| crystal | symmetry | functional | bulk modulus [GPa] | lab value |
|---|---|---|---|---|
| AlIn3P4 | #25 | DFT (PBEsol) | 71 | - |
| BPt3Y | #166 | PET-OMat-S (machine-learned potential) | 174 | BPt3Y (P4mm): bulk modulus = 185 GPa (synchrotron powder XRD in a diamond anvil cell with He) |
| Co3Ni2Si10 | #166 | PET-OMat-S (machine-learned potential) | 157 | - |
| wurtzite AlSb | P63mc | DFT-LDA | 56 | AlSb (F-43m): bulk modulus = 56 GPa |